Simulation summary

Task: estimate the a learned potential, quasi-harmonic to first order, on a structure that the potential relaxed and DFT didn't result for CuP2PdTb (#119).
Answer: mean linear thermal expansivity at room temperature calculated with a machine-learned force field (MLFF) 16.6 ppm/°C, thermodynamic Grüneisen parameter at room temperature computed with a machine-learned interatomic potential 2.70, MLIP-predicted isochoric thermal pressure coefficient at room temperature 6.60 MPa/K, linear thermal expansion coefficient along the a axis at room temperature from a machine-learning potential 13.7 ppm/°C, b-axis CTE at room temperature (ML potential) 13.7 ppm/°C and axial thermal expansivity (1/c)(dc/dT) at room temperature from an ML potential 22.3 ppm/°C

Q: What does r2SCAN+rVV10 give for c-Na3PSe4?
A: The mean refractive index change per unit pressure is 36.32 10⁻³ per GPa, the largest longitudinal-mode acousto-optic figure of merit is 42.6 10⁻¹⁵ s³/kg and the maximum Brillouin figure of merit n⁷p²/(ρv) is 681.8 10⁻⁹ m² s/kg.

Task: estimate the HSE06 hybrid DFT result for FeP4Ru (#14).
Answer: computed band-gap energy 1.24 eV

Task: estimate the vdW-DF3-opt2 result for TiTeS (P3m1).
Answer: computed band-gap energy 0.00 eV

Q: What does the Wannier-Mott model (on r2SCAN's masses and permittivity) give for BiBr2F (#59)?
A: The effective Bohr radius of the Mott-Wannier exciton is 5.5 Å and the Wannier-Mott exciton binding energy is 0.272 eV.

Task: estimate the r2SCAN meta-GGA result for In3LuY3Zr (#162).
Answer: volume per atom 27.4 Å3/atom

Task: estimate the r2SCAN+rVV10 result for ordered Na0.75Li0.25GaTe2 (#81).
Answer: formation energy from the elements -0.68 eV per atom

Q: What does rev-vdW-DF2 give for ZrF3 (P63/mcm)?
A: The formation energy from the elements is -3.27 eV per atom.
When ZrF3 (phase not stated) is measured, the formation enthalpy is -1442 kJ/mol, or -3.736 eV/atom.

Task: estimate the r2SCAN+rVV10, from the optical spectrum result for rock-salt SnSb (Fm-3m).
Answer: free-carrier plasma energy 8.78 eV

Task: estimate the rev-vdW-DF2 result for ClF2SnTl (#38).
Answer: net magnetic moment μ 0.00 μB per atom

Task: estimate the PBE0 result for CaLaO(BO3) (P-62c).
Answer: formation energy from the elements -3.18 eV per atom

Q: What does a calculation of effective masses (r2SCAN on HSE06's structure, without spin-orbit coupling) give for GaP3SnZn (#8)?
A: The average effective mass of holes is 0.36 m_0, the electron effective mass for density of states calculations is 0.45 m_0, the lightest principal electron mass is 0.15 m_0, the effective electron mass mn* in the direction of largest mass is 0.50 m_0, the splitting between the lowest and next conduction bands at the conduction band minimum is 0.37 eV and the density of states effective mass of holes mdh is 0.68 m_0.

Task: estimate the r2SCAN+rVV10 result for GaSe (#12).
Answer: hole effective mass in the heaviest direction 4.80 m_0, vertical energy spacing from the valence band edge to the next band below 0.26 eV, minimum energy separation to the next conduction band for states near the CBM 0.42 eV, smallest separation ΔE_min to the next band for near-edge hole states 0.09 eV and average in-plane hole effective mass 1.48 m_0
In experiments on GaSe (phase not stated), the hole mass is 0.5 m_e (density-of-states, approximate value, p-type, Hall constant).

Task: estimate the r2SCAN meta-GGA result for BF7RbSb (#146).
Answer: net magnetic moment μ 0.00 μB per atom

Q: What does r2SCAN+rVV10 give for Rb3KAuCl3 (Amm2)?
A: The net magnetic moment μ is 0.00 μB per atom.

Q: What does r2SCAN+rVV10 give for Li5NCl2 (R-3m)?
A: The volume per atom is 13.3 Å3/atom.

Task: estimate the r2SCAN+rVV10 result for YbAs (Fm-3m).
Answer: net magnetic moment μ 0.00 μB per atom

Task: estimate the HSE06 hybrid DFT result for VWO5(OH) (P1).
Answer: computed band-gap energy 3.39 eV

Task: estimate the r2SCAN+rVV10 result for Nb2Se9 (#2).
Answer: net magnetic moment μ 0.00 μB per atom

Task: estimate the r2SCAN+D4 result for AcAsS (#11).
Answer: volume per atom 26.1 Å3/atom

Q: What does HSE06 hybrid DFT give for Li2TlBO3 (Pmmn)?
A: The computed band-gap energy is 3.50 eV.

Q: What does DFT (PBEsol) give for L10 TiGa (P4/mmm)?
A: The volume per atom is 15.1 Å3/atom.

Task: estimate the r2SCAN meta-GGA result for FHO3Sc2 (#6).
Answer: volume per atom 10.8 Å3/atom

Q: What does r2SCAN meta-GGA give for NaTl3 (#10)?
A: The highest zone-centre vibrational wavenumber excluding the longitudinal-optical (LO) shift is 128 1/cm and the minimum optical vibrational frequency is -7 1/cm.

Task: estimate the optB86b-vdW result for CaYSe4 (P4mm).
Answer: volume per atom 23.1 Å3/atom

Task: estimate the isotropic Eliashberg theory in r2SCAN result for Ge3Hf3ReW2 (#38).
Answer: Tc (isotropic Migdal–Eliashberg) 9.3 K

Task: estimate the r2SCAN meta-GGA result for transjordanite (Ni2P).
Answer: ρ_calc 7.54 g/cm^3, E_hull (compound itself excluded from the hull) 33 meV/atom, cohesive energy 4.72 eV per atom and density of states at the Fermi level 0.64 per eV per atom
When Ni2P (P-62m) is measured, the density is 7.2 g/cm³ (pycnometry).

Q: What does r2SCAN+rVV10 give for NbTe4Tl3 (#217)?
A: The volume per atom is 35.4 Å3/atom.

Task: estimate the PBE with spin-orbit coupling result for HfZrBCl2 (P3m1).
Answer: ⟨ΔE_spin⟩ at EF (DFT-PBE) 49 meV

Q: What does a calculation of effective masses (r2SCAN on HSE06's structure, without spin-orbit coupling) give for InO4Sb (#13)?
A: The effective hole mass mh* along the direction of smallest mass is 2.47 m_0, the hole effective mass in the heaviest direction is 12.99 m_0, the vertical energy spacing from the valence band edge to the next band below is 0.40 eV, the minimum energy separation to the next conduction band for states near the CBM is 4.14 eV and the smallest separation ΔE_min to the next band for near-edge hole states is 0.05 eV.

Task: estimate the HSE06 hybrid DFT result for L-FMg2N.
Answer: computed Eg (direct) 3.75 eV

Q: What does r2SCAN+U give for O2-CoLiO2 (#186)?
A: The volume per atom is 8.0 Å3/atom.
In the lab, CoLiO2 (R-3m) shows a volume of 8.06 Å³/atom (diffraction).